compound & symmetry & case & experimental value & method & result \\
\hline
Ga$_4$BN$_4$As & No. 160 & - & - & rev-vdW-DF2 & density of states N(E) averaged over approximately E$_F$ ± 0.2 eV 0.129 states/eV per atom \\
Cr$_2$La$_2$CSi$_2$ & No. 139 & at 6 GPa & - & vdW-DF3-opt2 & density of states N(E) averaged over approximately E$_F$ ± 0.2 eV 0.901 states/eV per atom \\
FeNi$_3$ & No. 47 & - & FeNi3 (phase not stated): ordered moment 2.91 μB (for Fe) & r2SCAN-L & density of states N(E) averaged over approximately E$_F$ ± 0.2 eV 0.905 states/eV per atom; average band velocity magnitude at E$_F$ 3.010 10⁵ m/s; spin polarization around the Fermi energy -67.63 %; largest local magnetic moment (spin contribution) 2.824 μ_B; energy per atom referenced to the Pm$\bar{3}$m structure 35.47 meV per atom \\
AlCd$_3$Pt$_4$ & No. 139 & - & - & optPBE-vdW & density of states N(E) averaged over approximately E$_F$ ± 0.2 eV 0.234 states/eV per atom; Hill shear modulus 48.56 GPa; Young's modulus (Voigt–Reuss–Hill average) 131.1 GPa; second-order elastic constant C$_{11}$ 188.5 GPa; second-order elastic constant C$_{12}$ 126.6 GPa; second-order elastic constant C$_{13}$ 119.5 GPa \\
MoTiAs$_2$ & No. 26 & +2% uniaxial strain along [001] & - & TPSS & density of states N(E) averaged over approximately E$_F$ ± 0.2 eV 0.462 states/eV per atom \\
PdPt$_5$ & No. 123 & - & - & r2SCAN+SOC & density of states N(E) averaged over approximately E$_F$ ± 0.2 eV 1.610 states/eV per atom \\
InPd$_2$Ta & No. 123 & on the lattice of ZrPd2In & - & AM05 & density of states N(E) averaged over approximately E$_F$ ± 0.2 eV 0.810 states/eV per atom; average band velocity magnitude at E$_F$ 2.940 10⁵ m/s \\
ZrCo$_2$Si$_2$ & No. 139 & -1.5% biaxial strain in the (100) plane & - & r2SCAN meta-GGA & density of states N(E) averaged over approximately E$_F$ ± 0.2 eV 0.458 states/eV per atom; average in-plane stress (tensile positive) -6.027 GPa \\
FeCo2Ga & Fm-3m & at 1.5 GPa & - & BEEF-vdW & density of states N(E) averaged over approximately E$_F$ ± 0.2 eV 0.278 states/eV per atom; average band velocity magnitude at E$_F$ 6.101 10⁵ m/s; spin polarization around the Fermi energy 53.27 %; largest local magnetic moment (spin contribution) 2.770 μ_B \\
Ga$_5$IrFe$_4$ & No. 123 & - & - & MS-PBEl & density of states N(E) averaged over approximately E$_F$ ± 0.2 eV 0.606 states/eV per atom; spin polarization around the Fermi energy -36.79 %; largest local magnetic moment (spin contribution) 1.613 μ_B \\
InGaMn$_4$ & No. 65 & - & - & r2SCAN meta-GGA & density of states N(E) averaged over approximately E$_F$ ± 0.2 eV 0.987 states/eV per atom \\
CoNbW$_6$Ta$_2$ & No. 38 & - & - & HSEsol & density of states N(E) averaged over approximately E$_F$ ± 0.2 eV 0.414 states/eV per atom; spin polarization around the Fermi energy 7.69 %; largest local magnetic moment (spin contribution) 2.017 μ_B \\
CuNi$_2$Ru$_3$ & No. 99 & - & - & EV93 & density of states N(E) averaged over approximately E$_F$ ± 0.2 eV 1.267 states/eV per atom \\
In$_2$BSbAs$_2$ & No. 44 & -0.5% uniaxial strain along [100] & - & r2SCAN meta-GGA & density of states N(E) averaged over approximately E$_F$ ± 0.2 eV 0.111 states/eV per atom; strain energy 0.203 meV per atom; stress along the uniaxial loading direction (positive for tension) -0.410 GPa \\
Ga$_4$Cu$_2$VZr & No. 99 & - & - & DFT-LDA & density of states N(E) averaged over approximately E$_F$ ± 0.2 eV 0.557 states/eV per atom \\
gupeiite (triiron silicide) & - & - & shear modulus 88 GPa (experimental value quoted from Rausch and Kayser), Young's modulus 203.07 GPa, C11 232 GPa (single crystal, 293 K, ultrasonic) & GGA-PBEsol & density of states N(E) averaged over approximately E$_F$ ± 0.2 eV 0.906 states/eV per atom; average band velocity magnitude at E$_F$ 2.090 10⁵ m/s; spin polarization around the Fermi energy 13.46 %; Hill shear modulus 111.6 GPa; Young's modulus (Voigt–Reuss–Hill average) 287.6 GPa; second-order elastic constant C$_{11}$ 310.4 GPa \\